First-principles data

trigonal K3NaSe2O8, uniaxial strain ∥ [1-100]: -1.5% by GGA-PBEsol -> calculated VBM–CBM gap 3.82 eV
Y4Sc3InN8 (P2/m) by r²SCAN -> calculated VBM–CBM gap 0.80 eV
Ba2YNbO6 (P4/mmm), P4/mmm order with 33% unlike pairs by r²SCAN -> calculated VBM–CBM gap 0.51 eV [expt.: Ba2YNbO6 (Fm-3m): band gap = 3.8 eV (powder, diffuse reflectance)]
HfNb3O8 (hafnium niobium oxide) (#71), biaxial ε∥ = +1.2%, (010) plane by r²SCAN -> calculated VBM–CBM gap 0.00 eV
Cd3Zn2S3Se2 (Cm) by GGA-PBEsol -> calculated VBM–CBM gap 0.97 eV
Sn3S2Se4 (#164), P-3m1-ordered, unlike-pair fraction 33% by DFT-LDA -> calculated VBM–CBM gap 0.47 eV
AlB3N4 (Pm) by HSE06@PBE -> calculated VBM–CBM gap 4.25 eV
CsO3Cl (#160), biaxial ε∥ = +0.75%, (11-20) plane by PBE0@PBE -> calculated VBM–CBM gap 7.86 eV
WSe3 (P4/ncc), -3% biaxial strain in the (001) plane by HSE -> calculated VBM–CBM gap 0.64 eV
BaAgAs (P63/mmc), +1.5% biaxial strain in the (10-10) plane by GGA-PBEsol -> calculated VBM–CBM gap 0.00 eV
BAlAsSb (#160) by rSCAN -> calculated VBM–CBM gap 0.91 eV
Mo3S5Te, sheet, cell parameters taken from Hf3S5Te by GGA-PBE -> calculated VBM–CBM gap 0.00 eV
Ge3Si3N8 (P-6), -2% biaxial strain in the (0001) plane by HSE06@PBE -> calculated VBM–CBM gap 4.92 eV
CdZnSSe (#156), biaxial ε∥ = +1%, (0001) plane by HSE06@PBE -> calculated VBM–CBM gap 1.99 eV [expt.: Cd0.5Zn0.5S0.5Se0.5 (wurtzite, P63mc): band gap = 2.45 eV (film, 300 K, optical transmission)]
ZrGeO4 (#125) by HSE03 -> calculated VBM–CBM gap 5.09 eV
SbInSe2Te, sheet by HSE06@PBE -> calculated VBM–CBM gap 0.68 eV